| compound | space group | case | theory | remark | result | experiment |
|---|---|---|---|---|---|---|
| Ti$_2$CS$_2$ | No. 139 | - | LDA | - | average volume per atom 16 Å³/atom | - |
| 3R-LiTiS2 | R-3m | - | PBE | - | calculated density 3.091 g/cm³; average distance from each atom to its closest neighbor 2.500 Å; unit cell dimension a 3.462 Å; lattice parameter c 18.47 Å; Li-site bond length averaged over the 6 nearest neighbours 2.571 Å | a = 3.53, c = 18.075 Å (3-layer polytype, powder) |
| manganese(II) selenide (MnSe) | No. 194 | - | AM05 | not the ground state | density of states within about 0.2 eV of the Fermi energy 0.726 states/eV per atom; mean magnitude of the group velocity on the Fermi surface 3.454 10⁵ m/s; spin polarization around the Fermi energy -4.14 %; maximum spin magnetic moment on a single atom 3.867 Bohr magnetons | - |
| Sn2S3Se | Imm2 | +2.4% uniaxial strain along [100], other dimensions held | LDA | doubtful | direction-averaged hole mass m$_h$ (harmonic mean) 0.932 mₑ | - |
| zirconium silicon selenide (ZrSiSe) | No. 129 | - | PBEsol | doubtful | Hill shear modulus 83.19 GPa; Hill Young's modulus E$_H$ 203.2 GPa; elastic stiffness constant C$_{11}$ 228.1 GPa; elastic stiffness constant C$_{12}$ 79.48 GPa; elastic stiffness constant C$_{33}$ 174.0 GPa; Poisson's ratio (Hill) 0.221 | - |
| BST 50/50 (BaSrTi$_2$O$_6$) | No. 225 | - | BLYP | doubtful | direction-averaged hole mass m$_h$ (harmonic mean) 1.163 mₑ | - |
| MnNi$_2$Si | No. 225 | - | MACE-MPA-0 (machine-learned potential) | - | average volume per atom 12 Å³/atom | - |
| Zr3Ta3C4Ge2 | P3m1 | - | rev-vdW-DF2 | - | average volume per atom 18 Å³/atom | - |
| rock-salt titanium mononitride | - | +2% biaxial strain parallel to (001) | PBEsol | - | calculated density 5.353 g/cm³; average distance from each atom to its closest neighbor 2.085 Å; distance from nitrogen to the closest atom in its first coordination shell 2.085 Å; longest N–neighbour distance in the first coordination sphere 2.145 Å; lattice strain Δd/d$_0$ of the (001) planes -0.851 % | unstrained TiN (face-centred cubic, Fm-3m): density 5.43 g/cm³ |
| AgAlSSe | R3m | +1.5% biaxial strain in the (0001) plane | PBEsol | - | average volume per atom 23 Å³/atom | - |
| h-scandium mononitride | - | - | PET-OMAD-S+D3(BJ) (machine-learned potential) | - | average volume per atom 13 Å³/atom | ScN (Fm-3m): volume 11.46 Å³/atom (diffraction) |
| TaNb$_3$O$_8$ | No. 10 | - | SevenNet-l3i5 (machine-learned potential) | without LO-TO splitting | ω$_{max}$(Γ) 615 cm⁻¹ | - |
| Ta4Fe2C | Fd-3m | - | PBE | - | total magnetic moment per atom 0.0 μB per atom | - |
| NaHfAl4 | Pm | - | PET-MAD-S 1.6 (machine-learned potential) | - | average volume per atom 19 Å³/atom | - |
| InGaSe$_2$ | No. 186 | -0.5% biaxial strain parallel to (0001) | HSE06@PBE | - | calculated band gap E$_g$ 1.2 eV | - |
| LiBeAs | P4/nmm | -2% uniaxial strain along [100] | PET-OMat-S (machine-learned potential) | - | average volume per atom 14 Å³/atom | unstrained LiBeAs (P4/nmm): volume 14.57 Å³/atom (diffraction) |
| SmMn$_2$Si$_2$ | No. 139 | -3% biaxial strain parallel to (001) | PBEsol | - | lattice strain Δd/d$_0$ of the (001) planes 2.837 % | - |
| HfTi2Ta3N6 | Pmm2 | +0.75% uniaxial strain along [001] | CHGNet 0.3.0 (machine-learned potential) | - | average volume per atom 11 Å³/atom | - |
| cadmium germanium nitride (CdGeN$_2$) | No. 156 | +3% biaxial strain parallel to (10$\bar{1}$0) | LDA | doubtful: the gap is so narrow that the bands may be crossed or inverted | calculated minimum direct band gap 0.046 eV | - |
| Nb3MoCN3 | No. 25 | - | PET-OMat-S (machine-learned potential) | - | lowest q = 0 optical phonon frequency ν$_{opt}$ (minus sign if imaginary) -138.2 cm⁻¹ | - |
| Al$_2$PAs | No. 156 | - | PBEsol | - | direction-averaged hole mass m$_h$ (harmonic mean) 0.349 mₑ | - |
| SrHfP$_2$ | No. 166 | - | revPBE | - | density of states within about 0.2 eV of the Fermi energy 0.132 states/eV per atom | - |
| beta-GaAlO$_3$ | No. 12 | -1.2% biaxial strain parallel to (010) | PBE | doubtful | direction-averaged hole mass m$_h$ (harmonic mean) 4.180 mₑ | - |
| SnTaS$_2$Se$_2$ | No. 156 | - | PBE+D3(BJ) | - | calculated density 6.734 g/cm³; average distance from each atom to its closest neighbor 2.584 Å; unit cell dimension a 3.499 Å; lattice parameter c 12.14 Å; Ta-site bond length averaged over the 6 nearest neighbours 2.563 Å | - |
| HfNbCN | No. 123 | - | MACE-MPA-0 (machine-learned potential) | - | elastic stiffness constant C$_{44}$ 123.3 GPa; Poisson's ratio (Hill) 0.272; polycrystalline longitudinal sound velocity 7.026 km s⁻¹; speed of sound (shear waves, polycrystal) 3.934 km s⁻¹; θ$_D$^el 577.3 K | - |
| Ta$_2$Nb$_2$CrN$_5$ | No. 12 | - | PBEsol | - | heat of formation -1.0 eV/atom | - |
| Co$_5$Ge$_2$Si$_3$ | No. 123 | 8 GPa | r2SCAN | - | density of states within about 0.2 eV of the Fermi energy 0.311 states/eV per atom; spin polarization around the Fermi energy -17.01 %; maximum spin magnetic moment on a single atom 0.905 Bohr magnetons | - |
| LaHg5 | P6/mmm | - | PBEsol | - | calculated density 12.74 g/cm³; average distance from each atom to its closest neighbor 3.026 Å; unit cell dimension a 5.804 Å; lattice parameter c 5.100 Å; mean first-shell distance ⟨R⟩ for the Hg site 3.001 Å | - |
| Se | Pbam | - | r2SCAN+D3(BJ) | doubtful | mean magnitude of the group velocity on the Fermi surface 11.53 10⁵ m/s | - |
| LaTaN$_2$O | No. 69 | uniaxially strained by -1% along [010] | PBEsol | - | electron effective mass 0.34 mₑ | - |
| 2H-silver aluminum oxide | - | +3% biaxial strain parallel to (0001) | SevenNet-l3i5+D3(BJ) (machine-learned potential) | - | average volume per atom 12 Å³/atom | unstrained AgAlO2 (P63/mmc): volume 11.09 Å³/atom (diffraction) |
| Fe$_3$Co$_2$Ni | No. 123 | +3% biaxial strain parallel to (001) | PBEsol | - | density of states within about 0.2 eV of the Fermi energy 1.026 states/eV per atom; spin polarization around the Fermi energy -69.31 %; maximum spin magnetic moment on a single atom 2.764 Bohr magnetons | - |